crystal & symmetry & system & functional & remark & result & observed \\
\hline
InAlSbAs & Pmm2 & - & PET-MAD-S 1.6 (machine-learned potential) & - & lowest optical-branch frequency at the BZ center (negative for an imaginary mode) 58.31 cm⁻¹ & - \\
LiHTaNbO6 & R3 & - & revTPSS & - & reciprocal of the direction-averaged inverse hole effective mass 1.931 m₀ & - \\
SrPdGa$_3$ & No. 63 & +1% uniaxial strain along [100] & r2SCAN & - & DOS within ~0.2 eV of E$_F$ 0.277 states/eV per atom; E$_{strained}$ − E$_{unstrained}$ 0.570 meV per atom; axial stress under uniaxial loading (tensile positive) 0.881 GPa & - \\
Sc3Ga2N5 & C2/m & on the lattice of Sc3Al2N5 & PBE & - & computed min. direct gap 1.326 eV & - \\
MoSTe & - & nanosheet & PBEsol & without LO-TO splitting & highest phonon wavenumber at q = 0 (without LO–TO splitting) 417 cm⁻¹ & - \\
NaHSO4 & P21/c & +2.4% shear strain between [100] and [010] & r2SCAN & - & electron effective mass m* 0.55 m₀ & - \\
TiW$_4$ & No. 69 & - & PBEsol & - & V/N 15.7 Å³ per atom & - \\
Hf$_4$CN$_3$ & No. 221 & at 7.5 GPa & PBEsol & - & incompressibility 308 GPa & - \\
ordered MoS$_{1.5}$Te$_{0.5}$ & - & nanosheet, -3% biaxial strain in its plane & PBE & - & IP 5.01 eV & - \\
Ba2YNbO6 & Fm-3m & +5.4% shear strain between [110] and [001] & r2SCAN & - & lowest optical-branch frequency at the BZ center (negative for an imaginary mode) 39.17 cm⁻¹ & - \\
CrNbSe$_4$ & No. 65 & on the lattice of CrNbS4 & PBEsol & - & net spin moment 0.32 μ_B/atom & - \\
B2 CoHf & No. 221 & - & PET-OMat-S (machine-learned potential) & not the ground state & V/N 15.7 Å³ per atom & volume 15.84 Å³/atom (diffraction) \\
Nb2Se5 & Pbam & - & PBEsol & - & enthalpy of formation -0.38 eV/atom & - \\
FePtNi$_2$ & No. 25 & - & SevenNet-0 (machine-learned potential) & - & incompressibility 149 GPa & - \\
GaBSb$_2$ & No. 156 & - & LDA & - & DOS within ~0.2 eV of E$_F$ 0.097 states/eV per atom & - \\
ScCu$_3$In$_2$O$_6$ & No. 12 & +0.8% biaxial strain in the (001) plane & PET-OMat-S (machine-learned potential) & - & V/N 14.0 Å³ per atom & - \\
ordered Cd$_{0.25}$Mg$_{0.75}$S$_{0.25}$Se$_{0.75}$ & No. 160 & - & LDA & - & computed min. direct gap 2.025 eV & - \\
Co$_2$NiCu & No. 25 & -3.6% biaxial strain in the (001) plane & PW91 & - & DOS within ~0.2 eV of E$_F$ 1.002 states/eV per atom; ⟨v$_F$⟩ 2.586 10⁵ m/s; degree of spin polarisation around E$_F$ -67.51 %; maximum local spin moment 1.583 Bohr magnetons & - \\
niobium diselenide (NbSe$_2$) & - & nanosheet, -1.5% biaxial strain in its plane & LDA & - & lowest optical-branch frequency at the BZ center (negative for an imaginary mode) 129.9 cm⁻¹ & - \\
ordered Sr$_{0.5}$Ca$_{0.5}$TiO$_3$ & No. 63 & +2% biaxial strain in the (001) plane, other dimensions held & PW91 & doubtful & reciprocal of the direction-averaged inverse hole effective mass 1.785 m₀ & - \\
ordered Mg$_{0.5}$Zn$_{0.5}$O & No. 51 & -2% biaxial strain in the (100) plane & HSE06@PBE & - & computed min. direct gap 4.096 eV & Mg0.5Zn0.5O (alloy, P63mc): band gap 4.5 eV (film) \\
Mg$_2$CdZn$_3$O$_6$ & No. 8 & -0.5% biaxial strain in the (001) plane & PBEsol & - & maximum distance from Cd to its first-shell neighbors 2.163 angstrom; ε$_{zz}$ (z normal to the (001) plane) 0.750 % & - \\
MgCuZn$_2$O$_4$ & No. 156 & - & PBEsol & - & enthalpy of formation -1.51 eV/atom & - \\
ordered Ta$_{1.5}$Nb$_{0.5}$O$_5$ & No. 25 & - & PBE & - & reciprocal of the direction-averaged inverse hole effective mass 1.913 m₀ & - \\
PbSi$_3$C$_4$ & No. 156 & - & PBE & - & reciprocal of the direction-averaged inverse hole effective mass 0.599 m₀ & - \\
GeSi$_2$O$_6$ & No. 21 & - & HSE06@PBE & - & computed band gap E$_g$ 6.38 eV & - \\
ZrSSe & No. 156 & - & rev-vdW-DF2 & - & incompressibility 37 GPa & - \\
CdInAlO$_4$ & No. 160 & -1% uniaxial strain along [11-20] & SevenNet-0+D3(BJ) (machine-learned potential) & - & V/N 12.5 Å³ per atom & - \\
LaLuGa$_2$O$_6$ & No. 123 & - & HSE06@PBE & - & computed band gap E$_g$ 4.83 eV & - \\
Y$_2$ScAlO$_6$ & No. 87 & - & PBEsol & - & enthalpy of formation -3.45 eV/atom & - \\
Ru2PtCuAl2 & P4/mmm & - & PBE & - & Drude plasma energy ħω_p averaged over directions 4.726 eV; bare in-plane plasma frequency ω$_p$,ab 5.098 eV; ρ × λ (directional average) 8.613 10⁻¹⁶ Ω m²; ρλ perpendicular to the c-axis 7.014 10⁻¹⁶ Ω m² & - \\
Pb$_2$SnSe$_3$ & No. 164 & on the lattice of Pb2SnS3 & SevenNet-0 (machine-learned potential) & - & C$_{44}$ 47.10 GPa; Poisson's ratio from the Hill-averaged bulk and shear moduli 0.364; longitudinal sound velocity v$_l$ (polycrystalline) 3.507 km s⁻¹; aggregate shear-wave velocity V$_S$ 1.620 km s⁻¹; Debye temperature derived from elastic moduli 182.5 K & - \\